Task: estimate the r2SCAN result for Nb5WMo4 (P4/mmm).
Answer: volume 16.7 Å³/atom

Experimentally, BaO2 (I4/mmm) has a volume of 16.33 Å³/atom (diffraction).
Q: What does PET-OMat-S (machine-learned potential) give for tetragonal BaO2 (I4/mmm)?
A: The volume is 17.3 Å³/atom.

Task: estimate the PBEsol result for rhombohedral NaCdF3 (No. 161) (-1% uniaxial strain along [11-20]).
Answer: median ħω of optical transitions 11.16 eV, energy relative to the unstrained structure 0.286 meV per atom and uniaxial stress σ (positive in tension) -0.500 GPa

Task: estimate the vdW-DF3-opt2 result for hexagonal Sr6Ca6SnSi5 (No. 174) (+1.5% biaxial strain in the (0001) plane, other dimensions held).
Answer: energy relative to the unstrained structure 3.600 meV per atom and mean biaxial stress (tension positive) 1.244 GPa

Task: estimate the r2SCAN result for tetragonal PuIn3 (No. 123) (+0.8% biaxial strain in the (001) plane) (remark: not the ground state).
Answer: DOS near EF (about ±0.4 eV) 0.916 states/eV per atom and maximum local spin moment 5.226 Bohr magnetons

Task: estimate the PBEsol result for Pd5Ni (C2/m) (remark: without LO-TO splitting).
Answer: highest phonon wavenumber at q = 0 (without LO–TO splitting) 245 cm⁻¹

Task: estimate the HSE06 result for tetragonal TmMn2Sn2 (No. 139) (remark: doubtful: it relaxed to a cell whose proportions differ from the given one's by over 8%).
Answer: net magnetization 1.94 μ_B/atom

In experiments on NbSe2 (P63/mmc), the band gap is 0 eV (a metal, no gap).
Q: What does HSE06+D3(BJ) give for cubic NbSe2 (No. 205)?
A: The computed VBM–CBM gap is 0.00 eV.

Q: What does LDA give for monoclinic NiC2N2SeS (No. 8) (spins up-up-down)?
A: The net magnetization is 0.10 μ_B/atom.

Task: estimate the SOGGA result for tetragonal Mg2ZrNi4Ge (No. 123).
Answer: computed VBM–CBM gap 0.00 eV

Task: estimate the DD-r2SCANH result for cubic NaBaTiBiO6 (No. 216).
Answer: computed Eg (direct) 2.705 eV

Q: What does HSE06 give for Mg3Hg3Se4Te2 (P3m1)?
A: The volume is 30.0 Å³/atom.

Q: What does PET-OMat-S (machine-learned potential) give for Mo2Ag3Co3 (Amm2) (+1.5% uniaxial strain along [010])?
A: The energy relative to the unstrained structure is 1.325 meV per atom and the uniaxial stress σ (positive in tension) is 1.778 GPa.

Task: estimate the PBEsol result for monoclinic Zr2HfPdSi4 (No. 6) (+1.2% uniaxial strain along [100]).
Answer: volume 16.6 Å³/atom

Q: What does optB88-vdW give for rhombohedral Cs2K2ZnBi2 (No. 166)?
A: The volume is 47.8 Å³/atom.

Task: estimate the r2SCAN result for Ta5Au (C2/m).
Answer: volume 17.8 Å³/atom

Q: What does PET-OMat-S (machine-learned potential) give for cubic RhNi7 (No. 225)?
A: The G_Hill is 95.09 GPa, the E_Hill is 246.3 GPa, the C11 is 279.4 GPa, the C12 is 160.8 GPa, the C44 is 130.5 GPa and the isotropic Poisson ratio (VRH) is 0.295.

Q: What does OFR2 give for tetragonal Ca2Rh (No. 140) (remark: doubtful: it includes the strain energy of another functional's geometry)?
A: The ΔHf is -0.28 eV/atom.

Task: estimate the SCAN result for tetragonal TiMnRh2 (No. 123) (on the lattice of ScMnRh2).
Answer: DOS near EF (about ±0.2 eV) 0.231 states/eV per atom, average vF 3.895 10⁵ m/s, DOS spin polarization near EF -3.08 % and maximum local spin moment 3.930 Bohr magnetons

Q: What does r2SCAN give for Cs2Cu2CrTe4 (C2/m)?
A: The mean Cs-site bond distance (CN = 14) is 4.016 Å.

Experiment gives unstrained WO3 (P6/mmm) a volume of 14.99 Å³/atom (diffraction).
Q: What does LDA give for hexagonal WO3 (No. 191) (+2% biaxial strain in the (11-20) plane)?
A: The volume is 15.2 Å³/atom.

Q: What does PBEsol give for TaGeSe2 (P63/mmc)?
A: The DOS near EF (about ±0.2 eV) is 0.421 states/eV per atom, the G_Hill is 31.71 GPa, the E_Hill is 83.08 GPa, the C11 is 143.0 GPa, the C12 is 37.57 GPa and the C13 is 26.08 GPa.

Task: estimate the LDA+U result for trigonal RbFeGaF6 (No. 149) (+1.2% shear strain between [0001] and [1-100]).
Answer: net magnetization 0.44 μ_B/atom

Q: What does HSE03 give for tetragonal RaCrS2 (No. 129) (spins alternating (100) planes)?
A: The maximum local spin moment is 3.496 Bohr magnetons.